Simulation summary

formula, space group, system, lab value, method, remark, result
Ba2Mg2BiSbH2, P4mm, (1+1) SL, -, GGA-PBEsol, -, cell volume per atom 24.8 Å3/atom
YCu3AsP, P-3m1, (2+2) SL, -, PET-MAD-S 1.6 (machine-learned potential), -, E_f -0.61 eV atom⁻¹
YGaSiGe, P4/mmm, (1+1) SL, -, LDA, -, density of states within about 0.4 eV of the Fermi energy 0.399 states/eV per atom
Pb3SnSe2Te2, Cm, -, -, GGA-PBEsol, -, cell volume per atom 30.3 Å3/atom
silver aluminium selenide, Pmn21, -, AgAlSe2 (I-42d): volume = 23.83 Å³/atom (diffraction), GGA-PBEsol, -, cell volume per atom 24.3 Å3/atom
NdYGa4Sb2, P4/mmm, (1+1) SL, -, MS1, "doubtful: the cells may be in different spin or electronic states, so their differences needn't come from the stated change", net magnetization 0.39 μB/atom
SnS2, Fd-3m, -, SnS2 (P-3m1): formation enthalpy = -154 kJ/mol (298 K), LDA, doubtful: it includes the strain energy of another functional's geometry, E_f -0.52 eV atom⁻¹
YSiGe, P6/mmm, 3 + 3 superlattice, -, r²SCAN, -, E_f -0.51 eV atom⁻¹
NaLiTiCrSe4, P2, (2+2) SL, -, MACE-MPA-0 (machine-learned potential), -, "Hill shear modulus 24.87 GPa; E_VRH 63.33 GPa; Hill-averaged Poisson ratio 0.273; speed of sound (longitudinal, polycrystalline) 4.184 km s⁻¹; transverse elastic wave velocity in the polycrystal 2.338 km s⁻¹; Debye temperature ΘD from the average sound velocity 283.9 K"
KSbSTe, P21/m, -, -, MACE-MPA-0 (machine-learned potential), -, Debye temperature ΘD from the average sound velocity 173.2 K
tantalum diselenide, -, "free-standing 2D crystal, bilayer, 0° twist, Se atop Se", -, HSE06+D3(BJ), -, density of states within about 0.2 eV of the Fermi energy 0.472 states/eV per atom
Th2SnPbS6, Pm, (1+1) SL, -, GGA-PBEsol, -, calculated electronic band gap 0.91 eV
CaCu2O3, Pmmn, -, -, TM, doubtful: it includes the strain energy of another functional's geometry, E_f -1.39 eV atom⁻¹
YLu, P-6m2, (3+3) SL, -, GGA-PBEsol, -, E_f 0.01 eV atom⁻¹
TiVB2, P21/c, (2+2) SL, -, LAK, -, density of states within about 0.4 eV of the Fermi energy 0.390 states/eV per atom
Ga2AlInPAs3, Pmm2, 2 + 2 superlattice, -, HSE, -, hole effective mass mh* harmonically averaged over directions 0.220 m₀
CoTeS, Pmn21, -, -, GGA-PBEsol, -, density of states within about 0.4 eV of the Fermi energy 0.734 states/eV per atom; spin polarization P close to the Fermi level 0.40 %; maximum site-projected spin moment 0.203 μB
Zr6CN, P312, -, -, GGA-PBEsol, -, density of states within about 0.4 eV of the Fermi energy 0.862 states/eV per atom
ZrTaNbMoS8, Pm, (2+2) SL, -, r²SCAN+D3(BJ), -, average distance from Ta to its 6 nearest neighbors 2.465 angstrom; average distance from Nb to its 6 nearest neighbors 2.470 angstrom
HfZrTi2Te8, P2/m, (2+2) SL, -, r²SCAN+D3(BJ), -, density of states within about 0.4 eV of the Fermi energy 0.383 states/eV per atom
Hf4S2Se5Te, P3m1, -, -, GGA-PBEsol, -, density of states within about 0.4 eV of the Fermi energy 0.187 states/eV per atom
Mg2Zn2SSe3, Fmm2, 1 + 1 superlattice, -, GLLB-SC, -, effective mass of electrons 0.20 m₀
Ca2ZnCdP2, Cm, (1+1) SL, -, GGA-PBEsol, -, cell volume per atom 22.0 Å3/atom
KBrF, I4/mmm, -, -, G0W0+BSE, -, binding energy E_bind of the lowest momentum-direct exciton 2.517 eV; index of refraction n at a wavelength of 589 nm accounting for electron-hole attraction 1.633